{"compound": "monoclinic Cs2KCo3Se6", "space_group": "C2/m, monoclinic", "system": "+2.4% equibiaxial strain in (100), other strain components zero", "method": "MACE-MPA-0 (machine-learned potential)", "minimum optical phonon frequency ω_min at the Γ point (imaginary modes negative) [cm^-1]": 24.01}
{"compound": "trigonal Co2Sn2Ge", "space_group": "P-3m1, trigonal", "system": "at the lattice parameters of Co2Al2Ge", "method": "SevenNet-0 (machine-learned potential)", "minimum optical phonon frequency ω_min at the Γ point (imaginary modes negative) [cm^-1]": 107.0}
{"compound": "MgZn3O4", "space_group": "Pmm2", "method": "GGA-PBEsol", "E_form [eV per atom]": -1.8}
{"compound": "TiZn2Al", "space_group": "P4/mmm", "method": "PET-OMAD-S (machine-learned potential)", "modulus of rigidity (Hill average) [GPa]": 64.28, "VRH Young's modulus [GPa]": 158.0, "elastic modulus C11 [GPa]": 167.1, "elastic modulus C12 [GPa]": 62.94, "elastic modulus C13 [GPa]": 64.18, "elastic modulus C33 [GPa]": 158.2}
{"compound": "orthorhombic LaTaN2O", "space_group": "Fmm2, orthorhombic", "method": "TASK", "hole eff. mass (directional harmonic avg.) [mₑ]": 1.739}
{"compound": "rhombohedral B2AsP", "space_group": "R3m, rhombohedral", "system": "m/n superlattice, m = 1, n = 1", "method": "GGA-PBEsol", "volume [Å³ per atom]": 13}
{"compound": "tetragonal Na2HgO2", "space_group": "I4/mmm, tetragonal", "system": "uniaxial strain ∥ [100]: -1.5%", "method": "GGA-PBEsol", "E_strain [meV atom⁻¹]": 0.915, "uniaxial normal stress (compression negative) [GPa]": -1.089}
{"compound": "tetragonal Zr4W", "space_group": "I4/m, tetragonal", "method": "HSE", "remark": "without LO-TO splitting", "highest Γ-point phonon frequency [cm^-1]": 201}
{"compound": "CsRbLi2Te2", "space_group": "P4mm", "method": "SG4", "K_0 [GPa]": 17}
{"compound": "trigonal Rh3Zn2Sb", "space_group": "P-3m1, trigonal", "system": "uniaxial strain ∥ [11-20]: +3%", "method": "r²SCAN", "volume [Å³ per atom]": 15}
{"compound": "Be4TeSe3", "space_group": "Amm2", "method": "HSE", "remark": "doubtful: it includes the strain energy of another functional's geometry", "mixing energy relative to BeSe and BeTe in the P42/mnm structure [meV atom⁻¹]": 30.79}
{"compound": "monoclinic WCu4", "space_group": "C2/m, monoclinic", "method": "vdW-DF3-opt1", "electronic DOS in a window of about ±0.4 eV centered on the Fermi energy [states/eV per atom]": 0.449}
{"compound": "monoclinic K2LiScI5Br", "space_group": "Cm, monoclinic", "method": "r²SCAN", "frequency of the highest optical mode at Γ in the computed cell [cm^-1]": 235.0, "mixing energy relative to K2LiScBr6 and K2LiScI6 in the I4/m structure [meV atom⁻¹]": 2.456}
{"compound": "hexagonal BaZn2Al3", "space_group": "P6/mmm, hexagonal", "method": "GGA-PBEsol", "K_0 [GPa]": 60}
{"compound": "orthorhombic ordered Ga0.5Al0.5BP2", "space_group": "Amm2, orthorhombic", "method": "LDA", "minimum optical phonon frequency ω_min at the Γ point (imaginary modes negative) [cm^-1]": 100.7}
{"compound": "monoclinic Co2NiSi3P6", "space_group": "C2, monoclinic", "system": "+2.4% isotropic strain within the (010) plane", "method": "r²SCAN", "volume [Å³ per atom]": 17}
{"compound": "monoclinic ordered BeZnTe1.5S0.5", "space_group": "Pm, monoclinic", "method": "SG4", "volume [Å³ per atom]": 22}
{"compound": "Ba2C2Te", "space_group": "C2/m", "method": "MS-PBEl", "volume [Å³ per atom]": 32}
{"compound": "tetragonal HgBeC4N4S4", "space_group": "I-4, tetragonal", "method": "HSE", "remark": "doubtful: it includes the strain energy of another functional's geometry", "E_form [eV per atom]": 0.0}
{"compound": "orthorhombic Ta2CuRuNi2Ga2", "space_group": "C222, orthorhombic", "method": "PET-OMat-S (machine-learned potential)", "E_form [eV per atom]": -0.2}
{"compound": "TaCr2Mn", "space_group": "F-43m", "method": "HISS", "volume [Å³ per atom]": 13}
{"compound": "tetragonal ordered Mg0.5Cd0.25Zn0.25O", "space_group": "I-42m, tetragonal", "system": "+1.6% isotropic strain within the (001) plane", "method": "GGA-PBEsol", "calculated E_gap [eV]": 1.4}
{"compound": "ZrSiO4", "space_group": "I-4m2", "method": "HSE", "calculated E_gap [eV]": 6.4, "experiment": "ZrSiO4 (I41/amd): band gap = 7.1 eV (estimate from synchrotron-excited luminescence spectra)"}
{"compound": "hexagonal HfPdSi", "space_group": "P-62m, hexagonal", "method": "r²SCAN", "electronic DOS in a window of about ±0.2 eV centered on the Fermi energy [states/eV per atom]": 0.348, "modulus of rigidity (Hill average) [GPa]": 84.32, "VRH Young's modulus [GPa]": 218.8, "energy per atom referenced to the Pnma structure [meV atom⁻¹]": 47.73, "Hill-averaged Poisson ratio": 0.297, "isotropic aggregate V_P [km/s]": 5.204}
{"compound": "rhombohedral MgSnTe2", "space_group": "R-3m, rhombohedral", "system": "P = 2 GPa", "method": "HSE", "calculated E_gap [eV]": 0.0}
{"compound": "cubic NaLuRuH6", "space_group": "F-43m, cubic", "method": "r²SCAN", "volume [Å³ per atom]": 9}
{"compound": "rhombohedral K3Cu3P2", "space_group": "R-3m, rhombohedral", "method": "r²SCAN", "E_form [eV per atom]": -0.4}
{"compound": "tetragonal ordered YAs0.2Sb0.8", "space_group": "I4/mmm, tetragonal", "method": "MACE-MPA-0 (machine-learned potential)", "modulus of rigidity (Hill average) [GPa]": 37.55, "VRH Young's modulus [GPa]": 93.34, "elastic modulus C11 [GPa]": 107.5, "elastic modulus C12 [GPa]": 53.38, "elastic modulus C13 [GPa]": 20.13, "elastic modulus C33 [GPa]": 142.8}
{"compound": "orthorhombic PdAgO2", "space_group": "Pmmm, orthorhombic", "method": "HSE", "electronic DOS in a window of about ±0.4 eV centered on the Fermi energy [states/eV per atom]": 0.228}
{"compound": "tetragonal BaAl2AuZn", "space_group": "I4mm, tetragonal", "method": "r2SCAN+rVV10", "electronic DOS in a window of about ±0.2 eV centered on the Fermi energy [states/eV per atom]": 0.480}
{"compound": "tetragonal AuPd2In3", "space_group": "P4/mmm, tetragonal", "method": "r²SCAN", "phonon-limited in-plane resistivity ρ_ab at 300 K [μΩ-cm]": 16.51, "c-axis electron-phonon resistivity at 300 K [μΩ-cm]": 20.87, "electron-phonon coupling strength λ": 0.653, "average distance an electron travels between collisions at 300 K [nm]": 6.821}
{"compound": "orthorhombic LaZnSi", "space_group": "Imma, orthorhombic", "method": "rev-vdW-DF2", "electronic DOS in a window of about ±0.2 eV centered on the Fermi energy [states/eV per atom]": 0.520}